DFT results

HfTiNbC3 (#107); DFT-HSE06; theoretical electronic band gap: 0.00 eV
Zr2InAl (#119); rev-vdW-DF2; E_form: -0.34 eV per atom
MgCd2O3 (P3m1); DFT-r2SCAN (remark: without LO-TO splitting); ω_max(Γ): 596 cm⁻¹
Ga2TeSe (#187), -1.2% uniaxial strain parallel to [11-20]; rVV10 (remark: without LO-TO splitting); ω_max(Γ): 276 cm⁻¹
Ti2WNi (#225); DFT-PBEsol; bulk modulus B: 190 GPa
Hf2Te (#139); AM05; E_form: -0.37 eV per atom
GaAl2N3 (Imm2), +1.5% uniaxial strain along [001]; HSE06+BSE; index of refraction n at a wavelength of 589 nm accounting for electron-hole attraction: 2.331; vs observed: GaAl2N3 (alloy, P63mc): refractive index 2.211 (film, along c, prism coupling at 632.8 nm)
TlSiO3 (#162); SevenNet-0 (machine-learned potential) (remark: without LO-TO splitting); ω_max(Γ): 722 cm⁻¹
Y2ScAlN4 (#47); DFT-HSE06; E_form: -1.48 eV per atom
Sc2CrS4 (#12); DFT-r2SCAN; lowest Γ-point phonon frequency excluding acoustic modes (imaginary reported as negative): 115.2 cm⁻¹
BaCuSiGe2 (#107); DFT-PBEsol; density of states within about 0.2 eV of the Fermi energy: 0.194 states/eV per atom; direction-averaged Drude plasma frequency: 5.003 eV; ab-plane unscreened plasma frequency: 5.899 eV; direction-averaged ρλ: 20.44 10⁻¹⁶ Ω m²; resistivity–mean free path product in the basal plane: 15.19 10⁻¹⁶ Ω m²
Ba2NbS2Se2 (#139); PBEsol+DMFT; largest persistent d-electron local moment in the paramagnet: 0.430 μ_B; largest instantaneous d-shell moment m_inst: 1.726 μ_B; mass enhancement factor: 1.305
half-Heusler TiRhBi; DFT-HSE06 (remark: without LO-TO splitting); ω_max(Γ): 216 cm⁻¹
Ba4Te3O (#221); r2SCAN+D3(BJ); theoretical electronic band gap: 1.26 eV
TiGaAl (P-6m2); DFT (LDA); E_form: -0.35 eV per atom
GdSnN (#129), at 0.5 GPa; mBEEF; net magnetic moment μ: 2.20 Bohr magnetons per atom
1T-MoTe2 (P-3m1), on the lattice of VTe2; rVV10 (remark: without LO-TO splitting); ω_max(Γ): 227 cm⁻¹; vs observed: unstrained MoTe2 (P63/mmc): highest zone-centre phonon 290 cm⁻¹ (micro-Raman)
KTlO2 (#194); r2SCAN+D3(BJ)-ATM; lowest Γ-point phonon frequency excluding acoustic modes (imaginary reported as negative): 41.24 cm⁻¹; direction-averaged optical dielectric constant: 4.512; static refractive index n(0) averaged over directions: 2.124
silver zinc phosphate (#82), ε_biax = -1.6% in the (001) plane; r2SCAN+D3(BJ) (remark: without LO-TO splitting); ω_max(Γ): 1028 cm⁻¹
K2NaLuF6 (I4/m); DFT-r2SCAN; static dielectric constant: 8.9
CsRb3Se2 (#115); WC; volume: 43.6 Å^3/atom
ZrTeHCl (#160); rVV10; theoretical electronic band gap: 1.50 eV
Cu2Ge3S2Se3 (#160), at 0.5 GPa; PET-OMat-S (machine-learned potential); volume: 18.8 Å^3/atom
FrAgF5 (#12), ε_biax = -1% in the (010) plane; DFT-PBEsol (remark: without LO-TO splitting); ω_max(Γ): 597 cm⁻¹
Hf2TiS6 (P-3m1), +1% biaxial strain in the (0001) plane; rVV10 (remark: without LO-TO splitting); ω_max(Γ): 324 cm⁻¹
CuAgSn8 (C222); vdW-DF-cx; density of states within about 0.2 eV of the Fermi energy: 0.472 states/eV per atom
W2NiAl3 (#166); EAM (force field) (remark: doubtful: it relaxed to a cell whose proportions differ from the given one's by over 8%; without LO-TO splitting); ω_max(Γ): 467 cm⁻¹
RbMg4Bi3 (#123); DFT-r2SCAN (remark: without LO-TO splitting); ω_max(Γ): 262 cm⁻¹
La2RhNi2 (Immm); DFT-PBEsol; E_form: -0.44 eV per atom
SrNiSiN (#129); SevenNet-0 (machine-learned potential) (remark: doubtful: it relaxed to a cell whose proportions differ from the given one's by over 8%); bulk modulus B: 97 GPa
BaAs2 (P21/m), on the lattice of CaAs2; DFT-HSE06; theoretical electronic band gap: 0.00 eV
Ag2SnF6 (#162), keeping the Na2SnF6 lattice; DFT-HSE06; theoretical minimum vertical band gap: 3.205 eV